Calculated properties

At the r²SCAN+rVV10 level, the NiGe2O6(110) surface [P42/mnm, #136] shows a VBM depth below vacuum (semi-local functional) of 7.92 eV and a semilocal EA of 7.54 eV.

At the PBEsol level, Cu2Zr2Mg [P4/mbm, #127] shows a volume of 17.6 Å^3/atom.

According to r²SCAN, B1 americium nitride has a volume of 15.7 Å^3/atom.

According to r²SCAN+rVV10, SnS [Ama2] has a shear modulus of 19 GPa and a modulus of elasticity in tension of 46 GPa. In the lab, SnS (Pnma) shows a shear modulus of 23.1 GPa (at room temperature, from the speeds of sound, on a sintered polycrystal) and a Young's modulus of 39.6 GPa (ultrasonic pulse echo).

According to r²SCAN, Zr2TiGeO8 [I-42m] has a formation energy of -3.08 eV atom⁻¹.

According to r²SCAN, Au2Cu9Ge [P4/mmm, #123] has a net magnetization of 0.00 μ_B/atom.

According to r²SCAN, ZnPtSr [Pnma, #62] has a volume of 21.8 Å^3/atom.

According to r²SCAN+rVV10, Hf2N2S [P-3m1, #164] has a volume of 14.1 Å^3/atom.

According to r²SCAN+rVV10, AgIn3As2Te2 [P-4m2] has a net magnetization of 0.00 μ_B/atom.

According to r²SCAN+rVV10, Ag2MgSn2Cl8 [Pnn2] has a bulk elastic modulus of 18 GPa.

At the r²SCAN+rVV10 level, the MgLiGeS3(0001) surface [P-31m, #162] (atoms: as cut, against: water) shows a VBM depth below vacuum (semi-local functional) of 3.13 eV, a semilocal EA of 0.51 eV, a driving force for photocatalytic hydrogen evolution at pH 7 (semilocal DFT) of 3.51 eV, an E(O₂/H₂O) − E_VBM (semilocal DFT, pH 7) of -2.13 eV and a lower of the HER and OER driving forces at pH 7 without a hybrid functional of -2.13 eV.

According to r²SCAN+rVV10, Ta3InS6 [R32, #155] has a net magnetization of 0.00 μ_B/atom.

At the r²SCAN level, Na2ZnF4 [Fd-3m] shows a mass density of 3.43 g/cm3, an energy relative to the most stable decomposition products of 43 meV atom⁻¹ and a cohesive energy of 3.80 eV atom⁻¹.

At the r²SCAN+U level, V17Ca3O20 [C2/m, #12] shows a net magnetization of 0.00 μ_B/atom.

According to r²SCAN, orthorhombic BaF2 [Pnma] has a formation energy of -4.16 eV atom⁻¹. In experiments on BaF2 (fluorite type, Fm-3m), the formation enthalpy is -287 kcal/mol (298 K).

According to r²SCAN, Ho14Si3As13 [P-3m1, #164] (remark: 4f levels left out) has a computed band gap of 0.00 eV.

According to HSE06+D3, ScKSeS [R3m, #160] has a computed band gap of 2.31 eV.

According to r²SCAN, the alpha-aluminium fluoride(11-20) surface [R-3c, #167] has a surface energy of 1.12 J m⁻².

According to r²SCAN, Al10Zn4Mo5Mg [I4/m, #87] has a computed band gap of 0.00 eV.

At the HSE06 level, LuSiBO5 [P21/c, #14] shows a computed band gap of 6.88 eV.

According to r²SCAN+rVV10, W8TaGaSe6S12 [P63/mmc, #194] has a bulk elastic modulus of 42 GPa.

According to r²SCAN+rVV10, the ZnCd2TeSe2(01-13) surface [P3m1, #156] has a surface energy of 0.53 J m⁻².

According to the study of a defect (r²SCAN, against HSE06's band edges), the point defect Cu_i in YP3O9 (yttrium metaphosphate) [C2221, #20] has a formation energy of the defect with the Fermi level at mid-gap, under growth conditions that favour it of 2.16 eV and an E_f(Cu_i) at E_F = E_VBM + E_g/2 with μ_Cu at its elemental value of 2.16 eV.

According to r²SCAN, TcGa7Si8O28 [P1, #1] (remark: the magnetic order is undecided) has a largest local moment of 1.09 Bohr magnetons.